First-principles data

At the TM level, Ba3Mg3In2Ga (P-62m) (+3% biaxial strain in the (11-20) plane, other dimensions held) shows an average DOS within approximately ±0.2 eV of the Fermi level of 1.008 states/eV per atom.

According to r2SCAN, tetragonal AlPb<sub>4</sub>Ca<sub>5</sub> (No. 123) (at 0.5 GPa) has an average DOS within approximately ±0.2 eV of the Fermi level of 0.359 states/eV per atom.

At the WC level, AuAg (P4/nmm) shows an average DOS within approximately ±0.2 eV of the Fermi level of 0.280 states/eV per atom.

According to OFR2, orthorhombic Ru<sub>3</sub>ScZr<sub>2</sub> (No. 71) has an average DOS within approximately ±0.2 eV of the Fermi level of 0.677 states/eV per atom.

According to r2SCAN, tetragonal Ag<sub>2</sub>PtSc (No. 123) has an average DOS within approximately ±0.2 eV of the Fermi level of 0.606 states/eV per atom, an average band velocity magnitude at E<sub>F</sub> of 4.885 10⁵ m/s, a Hill-averaged shear modulus G<sub>H</sub> of 26.14 GPa, a Young's modulus E in the Hill approximation of 73.26 GPa, an elastic tensor component C<sub>11</sub> of 164.7 GPa and an elastic tensor component C<sub>12</sub> of 134.2 GPa.

At the r2SCAN level, cubic RhMo<sub>3</sub> (No. 223) (biaxially strained by +0.75% in the (110) plane) shows an average DOS within approximately ±0.2 eV of the Fermi level of 1.243 states/eV per atom, an energy relative to the unstrained structure of 2.082 meV/atom and an average in-plane stress (tensile positive) of 3.022 GPa.

At the mBEEF level, orthorhombic FeLuSi (No. 63) shows an average DOS within approximately ±0.2 eV of the Fermi level of 0.737 states/eV per atom, a DOS spin polarization near E<sub>F</sub> of -4.27 % and a maximum local spin moment of 1.477 μ_B.

At the revTPSS level, trigonal Al<sub>2</sub>InN<sub>2</sub>Sb (No. 156) shows an average DOS within approximately ±0.2 eV of the Fermi level of 0.226 states/eV per atom.

At the revTPSS level, IrAgCoCu (P3m1) shows an average DOS within approximately ±0.2 eV of the Fermi level of 0.835 states/eV per atom, an average band velocity magnitude at E<sub>F</sub> of 3.659 10⁵ m/s, a DOS spin polarization near E<sub>F</sub> of -43.34 % and a maximum local spin moment of 1.909 μ_B.

According to HSE12s, hexagonal SnMn<sub>3</sub> (No. 194) has an average DOS within approximately ±0.2 eV of the Fermi level of 0.453 states/eV per atom, a DOS spin polarization near E<sub>F</sub> of -48.53 % and a maximum local spin moment of 3.880 μ_B. As measured, it has an ordered moment of 3 μB (for Mn, by neutron diffraction).

According to r2SCAN+rVV10, VSi (P213) has an average DOS within approximately ±0.2 eV of the Fermi level of 0.444 states/eV per atom.

At the PBEsol+SOC level, tetragonal PdCo<sub>2</sub>GeSi<sub>2</sub> (No. 123) shows an average DOS within approximately ±0.2 eV of the Fermi level of 0.673 states/eV per atom, a maximum local spin moment of 0.470 μ_B and a maximum absolute local orbital moment of 0.022 μ_B.

According to PBEsol, monoclinic Au<sub>6</sub>PdTi (No. 12) (-2% [100] uniaxial strain) has an average DOS within approximately ±0.2 eV of the Fermi level of 0.573 states/eV per atom, an energy relative to the unstrained structure of 1.831 meV/atom and a uniaxial tensile stress (negative in compression) of -1.809 GPa.

According to mBEEF, tetragonal TiKF<sub>2</sub>Cl<sub>2</sub> (No. 123) has an average DOS within approximately ±0.2 eV of the Fermi level of 0.331 states/eV per atom, a DOS spin polarization near E<sub>F</sub> of 100 % and a maximum local spin moment of 0.959 μ_B.

At the PBEsol level, orthorhombic IrZr<sub>2</sub>Si<sub>2</sub> (No. 71) (remark: doubtful: the average over energy may be far from the value at the Fermi level itself, and can even change the other way) shows an average DOS within approximately ±0.2 eV of the Fermi level of 0.556 states/eV per atom.

According to r2SCAN, orthorhombic Bi<sub>2</sub>CoLa<sub>4</sub> (No. 65) has an average DOS within approximately ±0.2 eV of the Fermi level of 0.663 states/eV per atom and a total energy with respect to the I4/mmm structure of 65.79 meV/atom.

At the PBEsol level, A15 Cr<sub>3</sub>Ge (biaxially strained by -1.5% in the (111) plane) (remark: doubtful: the average over energy may be far from the value at the Fermi level itself, and can even change the other way) shows an average DOS within approximately ±0.2 eV of the Fermi level of 0.735 states/eV per atom.

At the HSE06 level, tetragonal NbRb<sub>2</sub>Br<sub>2</sub>I<sub>4</sub> (No. 139) (remark: doubtful: a missing or small moment may come from starting with too little spin, or none) shows an average DOS within approximately ±0.2 eV of the Fermi level of 0.443 states/eV per atom.

According to PBEsol, tetragonal GaCoCu<sub>2</sub>Se<sub>4</sub> (No. 121) has an average DOS within approximately ±0.2 eV of the Fermi level of 0.454 states/eV per atom, a DOS spin polarization near E<sub>F</sub> of 21.67 % and a maximum local spin moment of 1.813 μ_B.

According to HSEsol, Sc4ZrFe5 (P4/mmm) (at 4 GPa) (remark: doubtful) has an average DOS within approximately ±0.2 eV of the Fermi level of 0.635 states/eV per atom, a DOS spin polarization near E<sub>F</sub> of -28.42 % and a maximum local spin moment of 2.912 μ_B.

According to LDA, CuInGaTe4 (P222) has an average DOS within approximately ±0.2 eV of the Fermi level of 0.558 states/eV per atom.

According to HSE06, hexagonal MnSc<sub>6</sub>As<sub>2</sub> (No. 189) has an average DOS within approximately ±0.2 eV of the Fermi level of 0.382 states/eV per atom.

At the PBEsol level, monoclinic PdNiGe<sub>2</sub> (No. 11) shows an average DOS within approximately ±0.2 eV of the Fermi level of 0.291 states/eV per atom.

According to r2SCAN+SOC, monoclinic TiSb<sub>3</sub>P (No. 6) (+1% [010] uniaxial strain) has an average DOS within approximately ±0.2 eV of the Fermi level of 0.596 states/eV per atom.